compound & space group & system & measured & method & result \\
\hline
K$_{2}$Ga$_{2}$As$_{3}$ & P2$_{1}$/c & - & - & r2SCAN & electron effective mass m* 0.19 mₑ \\
33R-SiC & R3m & at 8 GPa & SiC (P3m1) at ambient pressure: volume = 10.34 Å³/atom (diffraction) & PBEsol & cell volume per atom 10.0 A^3/atom \\